At the r2SCAN meta-GGA level, the Th-Ag-Tl-Pb compound Th₂Ag₂TlPb (P3m1) shows a heat of formation of -0.27 eV atom⁻¹.
At the r2SCAN meta-GGA level, lutetium platinum silicide (LuPt₂Si) (Pnma) shows a cell volume per atom of 16.8 Å³ per atom.
At the r2SCAN meta-GGA level, cesium sodium mercury selenide (Cs₂Na₂HgSe₂) (P3m1) shows a heat of formation of -0.98 eV atom⁻¹.
At the r²SCAN+rVV10 level, potassium nickel phosphide (K₂NiP) (P6̄m2) shows a largest principal plasma frequency of 5.92 eV and a maximum-to-median ratio of the three principal plasma frequencies of 8.9.
At the r²SCAN+rVV10 level, GaSnO(BO3) (Pmc21) shows a total magnetic moment per atom of 0.00 μ_B/atom.
At the HSE06 hybrid DFT level, Pb3ZrO6 (R3) shows a calculated lowest direct bandgap of 3.02 eV and a calculated energy gap including spin-orbit interaction of 2.98 eV.
At the HSE06 hybrid DFT level, NbRb₂O₂N (Cmce) shows a calculated lowest direct bandgap of 4.11 eV.
According to r2SCAN meta-GGA, ZnS2 (Pa-3) has a total (electronic + ionic) dielectric constant of 16.4.
According to r²SCAN+rVV10, CaRbH₂F (P4/mmm) has a ρ of 2.75 g cm⁻³, an energy above the lowest-energy combination of other phases of 10 meV atom⁻¹ and an atomization energy per atom of 3.32 eV atom⁻¹.
According to r2SCAN meta-GGA, L12 Ni3Sn (Pm-3m) has a cell volume per atom of 12.5 Å³ per atom. In experiments on Ni3Sn (Pm-3m), the volume is 13.03 Å³/atom (diffraction).
According to r²SCAN+rVV10, averaged at 300 K, Ge₃B₂O₆ (R3̄c) has an average hole effective mass of 3.09 m₀.
According to GGA-PBEsol, AcPtSi3 (I4mm) has a total magnetic moment per atom of 0.00 μ_B/atom.
At the HSE06 hybrid DFT level, potassium zinc aluminum arsenide (K₂Zn₂AlAs₃) (Pm) shows a calculated lowest direct bandgap of 1.26 eV.
At the PBEsol, at 300 K with vibrations level, molybdenum aluminum silicide (MoAlSi) (P3₂12) shows a finite-temperature volume V at 300 K (DFT-PBEsol, vibrations included) of 14.18 Å³ per atom.
According to GGA-PBEsol, thorium beryllium germanide (ThBe₂Ge₂) (I4/mmm) has a cell volume per atom of 16.1 Å³ per atom.
According to r2SCAN meta-GGA, Li5Sc2TaO8 (C2) has an energy above the lowest-energy combination of other phases of 11 meV atom⁻¹.
At the r2SCAN meta-GGA level, Al₂NaKSi₂O₈ (P1) (remark: without LO-TO splitting) shows an ω_max(Γ) of 1085 cm-1.
At the r2SCAN meta-GGA level, yttrium niobium germanide (YNbGe) (P4/nmm) shows a cell volume per atom of 21.2 Å³ per atom.
At the r2SCAN meta-GGA level, Mg₂CaSbN (P4/mmm) shows a cell volume per atom of 18.6 Å³ per atom.
At the r²SCAN+D4 level, BI3 (P63/mmc) shows a ρ of 3.04 g cm⁻³ and an energy above the lowest-energy combination of other phases of 71 meV atom⁻¹. As measured, BI3 (P63/m) has a density of 3.96 g/cm³ (298 K).
At the r2SCAN meta-GGA level, gallium vanadium oxide (GaVO₄) (Cmcm) shows a cell volume per atom of 11.4 Å³ per atom.
According to anisotropic Eliashberg theory in r²SCAN, zirconium beryllium silicide (ZrBeSi) (P6₃/mmc) has a r2SCAN superconducting critical temperature from the anisotropic Eliashberg equations of 0.0 K.
At the r2SCAN meta-GGA level, CsPN₂ (Cmce) shows a ρ of 4.38 g cm⁻³, an energy above the lowest-energy combination of other phases of 27 meV atom⁻¹ and an atomization energy per atom of 4.07 eV atom⁻¹.
According to r²SCAN with independent particles and G0W0's gap, at 589 nm, sodium mercury tin fluoride (Na₃Hg₆Sn₄F₂₃) (P1) (gap: G0W0, wavelength: 589, thickness: 500) has a refractive index n at 589 nm (below the direct band gap) of 1.74 and a birefringence at 589 nm (if below the direct band gap) of 0.409.
According to r2SCAN meta-GGA, CrAsO₄ (Cmmm) has an electron effective mass for density of states calculations of 0.71 m₀, a m*e along the lightest axis of 0.63 m₀, a largest principal value of the conduction-band effective mass tensor of 0.82 m₀, an energy separation to the next conduction band at the CBM of 1.57 eV, a DOS effective mass md* for holes of 2.54 m₀ and a lowest hole effective mass in any crystal direction of 2.18 m₀.
According to r2SCAN meta-GGA, Pd₂GeAs (P6̄m2) has a heat of formation of -0.32 eV atom⁻¹.
According to r²SCAN+rVV10, Sc₂NCl₂ (P3̄m1) has a cell volume per atom of 17.1 Å³ per atom.
At the anisotropic Eliashberg theory in PBEsol level, LuNiPb (F-43m) shows a Tc obtained by solving the anisotropic Eliashberg equations of 1.5 K.
At the r2SCAN meta-GGA level, RbLiSiF6 (P63mc) shows a ρ of 3.16 g cm⁻³ and an atomization energy per atom of 4.72 eV atom⁻¹.
According to r²SCAN+rVV10, In₂(C₂O₄)(SeO₃)₂·4H₂O (P1̄) has a ρ of 3.63 g cm⁻³, an energy above the lowest-energy combination of other phases of 37 meV atom⁻¹ and an atomization energy per atom of 4.24 eV atom⁻¹.
At the a relaxation time of 10 fs in r²SCAN with spin-orbit coupling level, potassium silver titanium selenide (KAg₃TiSe₄) (P4̄3m) shows a power factor S²σ at optimal electron doping at 600 K for a relaxation time of 10 fs of 19.1 μW/(cm K²) and a maximum p-type power factor at 600 K (τ = 10 fs) of 36.8 μW/(cm K²).
At the GGA-PBEsol level, rutile TiO2 (P42/mnm) shows a total magnetic moment per atom of 0.00 μ_B/atom.